First-principles data

| formula | symmetry | case | theory | remark | result | experimental value |
|---|---|---|---|---|---|---|
| Cu3NS4 | I-42m | - | r²SCAN+D3(BJ) | - | cell volume per atom 15.3 Å^3/atom | - |
| Gd₃SbO₃ | #12 | under an applied pressure of 10 GPa | hybrid DFT (HSE06) | not the ground state | largest local spin magnetic moment μ_spin 6.918 μ_B | - |
| NbZr₂Hf₃N₆ | #156 | - | DFT (PBEsol) | - | DOS near E_F (about ±0.4 eV) 0.283 states/eV per atom; G_Hill 169.8 GPa; E_Hill 424.4 GPa; single-crystal elastic constant C11 536.8 GPa; single-crystal elastic constant C12 153.0 GPa; single-crystal elastic constant C13 149.4 GPa | - |
| scheelite-type calcium tungsten oxide | - | - | BEEF-vdW | - | cell volume per atom 13.8 Å^3/atom | volume 13.02 Å³/atom (298 K, diffraction) |
| La₂Mg | #139 | under an applied pressure of 3 GPa | DFT (r2SCAN) | - | cell volume per atom 30.4 Å^3/atom | - |
| rhombohedral NiLaO₃ | - | (0001) in-plane biaxial strain of +3% | hybrid DFT (HSE06) | - | calculated band gap 0.00 eV | unstrained NiLaO3 (R-3c): band gap 0 eV (a metal, no gap) |
| Zn₅In₇ | #25 | - | hybrid DFT (HSE06) | doubtful | DOS near E_F (about ±0.4 eV) 0.352 states/eV per atom | - |
| ZnNaCs₂F₆ | #225 | under biaxial strain of +1% in the (111) plane, other dimensions fixed | HSE03+SOC | - | calculated band gap 0.00 eV | - |
| CH₃F₂NOS | #2 | (100) in-plane biaxial strain of -2% | HSE06+D3 | - | lattice parameter a 5.222 Å; b 6.116 Å; cell parameter along the c axis 6.869 Å; crystallographic density D_x 1.900 g/cc; mean nearest-neighbour (NN) spacing 1.302 Å; shortest N–neighbor distance in the first coordination shell 1.447 Å | CH3F2NOS (P-1): a = 5.22, b = 6.383, c = 7.041 Å (single crystal, 140 K, single-crystal X-ray diffraction, on the paper's own axes) |
| CdRbCO₃F | #187 | - | DFT (LDA) | doubtful: it includes the strain energy of another functional's geometry | formation energy from the elements -1.88 eV per atom | - |
| Ga₂In₂Au₇ | #12 | under an applied pressure of 10 GPa | DFT (PBEsol) | doubtful: the cell's symmetry or starting geometry may have kept it from a lower structure | d_max from Au to its first coordination shell 2.904 Å; ΔV/V_0 -7.885 % | - |
| RuMnCaGe₂ | #119 | up-up-down magnetic order | DFT (PBEsol) | - | DOS near E_F (about ±0.4 eV) 0.663 states/eV per atom; spin polarisation in the vicinity of the Fermi level -3.46 %; largest local spin magnetic moment μ_spin 2.663 μ_B; energy relative to the ferromagnetically initialized state 140.2 meV per Mn atom | - |
| RhIr₃La₂Ge₄ | #115 | under an applied pressure of 10 GPa | DFT (PBEsol) | - | reflectivity R(λ = 589 nm) 51.56 %; index of refraction at 589 nm 2.744; extinction coefficient k at 589 nm 2.940; index of refraction at 193 nm 2.208; extinction coefficient k at 193 nm 1.963 | - |
| FeWNb₆ | #38 | - | PET-OMat-S (machine-learned potential) | - | G_Hill 37.83 GPa; E_Hill 106.2 GPa; ν_H 0.404; longitudinal wave velocity of the polycrystalline aggregate 4.919 km s⁻¹; polycrystalline transverse sound velocity 1.976 km s⁻¹; θ_D from the mean sound velocity 258.7 K | - |
| GaSeS | #53 | - | r²SCAN+D3(BJ) | - | conduction-band effective mass 0.58 m_0 | - |
| ZnBi2PbO6 | R3 | - | MACE-MPA-0 (machine-learned potential) | - | G_Hill 13.56 GPa; E_Hill 38.09 GPa; single-crystal elastic constant C11 143.2 GPa; single-crystal elastic constant C12 90.58 GPa; single-crystal elastic constant C13 29.11 GPa; single-crystal elastic constant C33 76.80 GPa | - |